Computed values

Within r2SCAN+rVV10, PtP2O2 (R-3m) (at 3 GPa) is found to have a lowest zone-center optical phonon frequency (negative if imaginary) of 34.62 cm⁻¹.
Within r2SCAN meta-GGA, In2Ga2As3Sb (Amm2) (on the lattice of In2Ga2P3Sb) (remark: doubtful: the gap is so narrow that the bands may be crossed or inverted) is found to have a calculated smallest valence-to-conduction band gap at the same k-point of 0.018 eV.
Within BLYP, LiO (lithium peroxide) (No. 136) (-1.6% uniaxial strain along [100]) is found to have a calculated bandgap of 2.98 eV. In experiments on unstrained LiO (P63/mmc), the optical gap is 3.0 eV (powder, 295 K, UV/Vis diffuse reflectance).
TiMnRhGe (No. 216) (+1.6% biaxial strain in the (001) plane) was studied in HISS, where its V/N equals 13.2 A^3/atom.
MgSe (magnesium selenide) (No. 11) (at 1.5 GPa) was studied in PET-MAD-S 1.6 (machine-learned potential) (remark: without LO-TO splitting), where its maximum zone-center phonon frequency (no LO-TO splitting) equals 371 cm⁻¹.
Within OFR2, CuAlSn2O6 (R3) is found to have a DOS near E_F (about ±0.2 eV) of 0.696 states/eV per atom.
wurtz-stannite Ag2CdSiS4 (-2.4% biaxial strain in the (010) plane) was studied in r2SCAN meta-GGA (remark: without LO-TO splitting), where its maximum zone-center phonon frequency (no LO-TO splitting) equals 527 cm⁻¹.
Sc4Ga3Si5 (Cm) was studied in DFT (PBEsol), where its K_0 equals 91 GPa.
ordered BaSe0.75Te0.25 (No. 47) was studied in r2SCAN meta-GGA, where its V/N equals 38.6 A^3/atom.
Within sX-LDA, ordered Ge0.3Si0.7 (No. 44) (+1% uniaxial strain along [010]) is found to have a calculated smallest valence-to-conduction band gap at the same k-point of 0.600 eV.
BaSn2Te3 (No. 164) was studied in TM, where its V/N equals 35.0 A^3/atom.
Cs2K3LiF6 (No. 5) was studied in r2SCAN meta-GGA, where its heat of formation equals -2.86 eV/atom.
CaLa2ZrO6 (No. 146) was studied in mBEEF, where its V/N equals 15.2 A^3/atom.
Mg2HgZnS4 (No. 156) was studied in MACE-MPA-0 (machine-learned potential), where its elastic modulus C44 equals 17.71 GPa, its Poisson's ratio (Voigt–Reuss–Hill average) equals 0.340, its aggregate compressional wave velocity V_P equals 4.590 km s⁻¹, its transverse acoustic velocity v_T in polycrystalline form equals 2.261 km s⁻¹ and its Θ_D (elastic) equals 264.3 K.
Within DFT (PBEsol), CaSnO3 (calcium stannate) (No. 12) is found to have a calculated smallest valence-to-conduction band gap at the same k-point of 2.365 eV.
Within DFT-LDA, BI3 (boron triiodide) (No. 176) is found to have a lowest zone-center optical phonon frequency (negative if imaginary) of 31.62 cm⁻¹.